First-principles data

DFT (LDA) predicts that cadmium substituting for magnesium (Cd_Mg) in MgNi4P2 [P42/mnm, tetragonal] (on 1 of 4 sublattice sites) has a DOS near EF (about ±0.4 eV) of 0.533 states/eV per atom.
hybrid DFT (HSE06) predicts that ordered Ba0.5Ca1.5Ag2SeTeF2 [I4mm, tetragonal] has an atomic volume of 20.9 Å3/atom.
hybrid DFT (HSE06) predicts that perovskite YScO3(001) (film thickness 5.4 Å) has an electron affinity (EA) of 2.02 eV.
hybrid DFT (HSE06) predicts that ordered BeHg0.5Zn0.5Te2(11-20) [P3m1, trigonal] (film thickness 6.3 Å) has a calculated direct band gap of 2.465 eV.
r2SCAN+SOC predicts that a neutral silicon antisite on the molybdenum site (Si_Mo) in ordered W0.5Mo0.5GeSi [P4/mmm, tetragonal] (periodic cell with 24 atoms) has a DOS near EF (about ±0.4 eV) of 0.294 states/eV per atom.
r2SCAN+D3(BJ) gives a neutral In-on-Te antisite (site 2 of 3) in In8Te3Se3S2 [Pm] (32-atom cell, from the pure elements) an E_form of 2.46 eV.
PET-OMAD-S (machine-learned potential) gives Ag5In4 [P-1] (remark: doubtful) a bulk modulus K of 73 GPa.
DFT (LDA) predicts that K2MnH6(110) [Fm-3m, cubic] (film thickness 8.6 Å) has a net magnetic moment μ of 0.33 μB per atom.
DFT (r2SCAN) gives AgNi2AsO6 [R3] a largest local spin magnetic moment μ_spin of 1.628 μ_B.
optB88-vdW gives NaCl-type SnSe(110) (film thickness 8.4 Å) a calculated direct band gap of 0.919 eV. Experimentally, bulk SnSe (orthorhombic (GeS-type, Pnma)) has a smallest direct gap of 1.07 eV (single crystal, 20 K, photoreflectance).
hybrid DFT (HSE06) gives a sheet of SnGeIn4Te8 [C2/m] (2 layers) a calculated direct band gap of 0.857 eV.
hybrid DFT (HSE06) gives RhCoPt2(11-20) [R-3m, rhombohedral] (film thickness 8.1 Å) a net magnetic moment μ of 1.15 μB per atom.
hybrid DFT (HSE06) predicts that Se substituting for O (site 4 of 4) in YScNb2O8 [C2] (1 in 16) has a calculated max. energy gap near EF of 3.306 eV and a calculated occupied-unoccupied gap of 3.306 eV.
DFT (r2SCAN) predicts that A15 Mo3Sn has a DOS near EF (about ±0.4 eV) of 0.552 states/eV per atom.
DFT (r2SCAN) gives CoPd2(001) [Immm, orthorhombic] (film thickness 12.1 Å) a specific surface energy of 1.73 J/m2.
DFT-PBEsol gives a neutral Cs interstitial in CsMnBiCl6 [P312] (27-atom cell, from the pure elements) an E_form of -0.72 eV.